Simulation summary

We ran HSE06 on orthorhombic InVO4 and found that its calculated least direct gap is 4.71 eV.

We ran HSE06 on spurrite (Ca5Si2O8(CO3)) and found that its calculated least direct gap is 6.42 eV.

When LiAg5Br6 (P3m1) is calculated with HSE06, the calculated least direct gap is 2.29 eV.

When Cs12LiAg5BiTa5Te20Se4 (F222) is calculated with HSE06, the calculated least direct gap is 1.16 eV and the calculated band gap with spin-orbit coupling is 1.10 eV.

When Cr3Mo2O12 (Pbcn) is calculated with HSE06, the calculated least direct gap is 3.14 eV.

We ran HSE06 on Zn2PCl (P41212) and found that its calculated least direct gap is 3.08 eV, its density is 3.35 g/cm³ and its energy above competing phases is 15 meV/atom.

We ran HSE06+D3 on BAs (P63mc) and found that its calculated least direct gap is 3.52 eV, its calculated band gap with spin-orbit coupling is 1.79 eV, its density is 5.41 g/cm³ and its energy above competing phases is -16 meV/atom. Measurements on BAs (zinc blende, F-43m) find a smallest direct gap of 4.12 eV (300 K, spectroscopic ellipsometry). Measurements on BAs (zincblende, F-43m) find a band gap of 1.83 eV (single crystal, UV-Vis transmission) and a density of 5.22 g/cm³ (300 K).

When CdIn2GeN4 (I-42m) is calculated with HSE06, the calculated least direct gap is 1.16 eV and the calculated band gap with spin-orbit coupling is 1.16 eV.

We ran HSE06+D3 on SrAgCuSiTe4 (I-4) and found that its calculated least direct gap is 0.78 eV, its calculated band gap with spin-orbit coupling is 0.79 eV, its density is 5.99 g/cm³ and its energy above competing phases is 34 meV/atom.

When ScInO3 (R-3) is calculated with HSE06+D3, the calculated least direct gap is 5.29 eV and the density is 5.80 g/cm³.

When ZnCl2 (P-3m1) is calculated with HSE06+D3, the calculated least direct gap is 5.99 eV and the density is 3.64 g/cm³. In experiments on ZnCl2 (α, I-42d), the density is 2.91 g/cm³.

We ran HSE06 on Ga4As2O9 (Pbam) and found that its calculated least direct gap is 4.93 eV and its calculated band gap with spin-orbit coupling is 4.92 eV.